Calculated properties

With r2SCAN meta-GGA, we obtain for In3SiS4 [I-43m] an energy of formation of -0.47 eV per atom.
Calculations on double perovskite ScSr2SbO6 [P21/c] with r2SCAN meta-GGA yield an energy of formation of -2.96 eV per atom.
Calculations on RePN4 [I-4] with r2SCAN meta-GGA yield an energy of formation of -0.06 eV per atom.
Calculations on Zr5HfN8 [P21/m] with r2SCAN meta-GGA yield an energy of formation of -1.82 eV per atom.
With r2SCAN+rVV10, we obtain for YLa3Sb4Te4 [P4mm] an energy of formation of -1.44 eV per atom.
With r2SCAN meta-GGA, we obtain for NaNbO3 (sodium metaniobate) [R3c] an energy of formation of -2.74 eV per atom. When NaNbO3 (orthorhombic perovskite, Pbcm) is measured, the formation enthalpy is -1299 kJ/mol (powder, 298 K, oxide melt solution calorimetry with thermochemical cycle).
With r2SCAN meta-GGA, we obtain for SnGeSe2 [R3m] an energy of formation of -0.28 eV per atom.
Calculations on LaNd2BiThO4Te [P4mm] with HSE06 hybrid DFT yield an energy of formation of -2.95 eV per atom.
Calculations on AlGaO3 [R-3] with r2SCAN meta-GGA yield an energy of formation of -2.68 eV per atom.
Calculations on Sn2PbAgPt2Th2Tm [P3m1] with HSEsol yield an energy of formation of -0.99 eV per atom.
With r2SCAN0, we obtain for Sr3Lu4O9 [R32] an energy of formation of -3.50 eV per atom.
With HSE06 hybrid DFT, we obtain for Ga4ZnRu2Ge [P42/m] an energy of formation of -0.42 eV per atom.